Computed values

Compound & Symmetry & Functional & Bulk modulus K [GPa] & experiment \\
\hline
NbAu₂Ag & P4/mmm & DFT (PBEsol) & 164 & - \\
K2PbHgCl6 & R3 & PET-MAD-S 1.6 (machine-learned potential) & 27 & - \\
ZnTi₂Mo & P4/mmm & PET-OMat-S (machine-learned potential) & 122 & - \\
Ga₄PN₃ & Cm & DFT (PBEsol) & 142 & - \\
YIrP2 & I-4m2 & hybrid DFT (HSE06) & 149 & - \\
B₂NP & P3m1 & DFT (PBEsol) & 224 & - \\
WC-type MoN & P6̄m2 & DFT (r2SCAN) & 370 & MoN (hexagonal delta, P63mc): bulk modulus = 335 GPa (powder, synchrotron XRD in diamond-anvil cell) \\
MgZrTiO₅ & Cmc2₁ & SevenNet-0+D3(BJ) (machine-learned potential) & 150 & - \\
TiV2S4Se2 & P-3m1 & r2SCAN+rVV10 & 40 & - \\
Sc₃In₂YN₆ & Amm2 & SevenNet-l3i5 (machine-learned potential) & 170 & - \\
RbGaF4 & P4/mmm & PET-MAD-S 1.6 (machine-learned potential) & 59 & - \\
CsBiSeTe & R3m & PET-MAD-S 1.6 (machine-learned potential) & 28 & - \\
NbWAu8 & Cmmm & DFT (PBEsol) & 192 & - \\
CaAg₂Ge & R3̄m & DFT (PBEsol) & 43 & - \\
SrMgGa₃ & I4̄m2 & hybrid DFT (HSE06) & 49 & - \\
CoPt2Si6 & P-3m1 & PET-OMat-S (machine-learned potential) & 150 & - \\